According to r2SCAN meta-GGA, BCoNi2 (Cmcm) has an interband ε2 (3 eV) of 12 and an interband ε2 (5 eV) of 6.8.
Experiment gives CuCo2S4 (Fd-3m) a band gap of 0 eV (a metal, no gap). At the HSE06 hybrid DFT level, CuCo2S4 (Fd-3m) shows a calculated band gap of 0.0 eV.
According to r2SCAN meta-GGA, Sc5Te (Cm) has a states at the Fermi level of 0.71 per eV per atom.
According to r2SCAN+rVV10, TeY2 (C2/m) has a plasma frequency of 1.39 eV, a rms Fermi velocity of 1.85 ×10⁵ m/s, a resistivity times mean free path of 55.2 ×10⁻¹⁶ Ω m², a lowest plasma frequency of 1.03 eV, a highest plasma frequency of 1.83 eV and a resistivity times mean free path along best axis of 38.5 ×10⁻¹⁶ Ω m².
According to r2SCAN meta-GGA, CrCoRuAl (F-43m) has a net magnetic moment of 0.0 μB per atom.
At the r2SCAN meta-GGA level, CuInNi4Se8 (F-43m) shows a states at the Fermi level of 0.36 per eV per atom.
According to r2SCAN+rVV10 shifted to the HSE06 gap, RhBr3 (P-31c) has a refractive index at long wavelengths of 2.51, an electronic permittivity of 6.28, a refractive index at 589 nm of 2.78, a birefringence at long wavelengths of 0.159, a birefringence at 589 nm of 0.205 and an onset of direct absorption at 1 per μm of 2.70 eV.
At the r2SCAN meta-GGA level, Ni5Si3U (Pnma) shows a mean Bader charge (U) of 1.57 e, a mean Bader charge (Ni) of -0.40 e and a mean Bader charge (Si) of 0.14 e.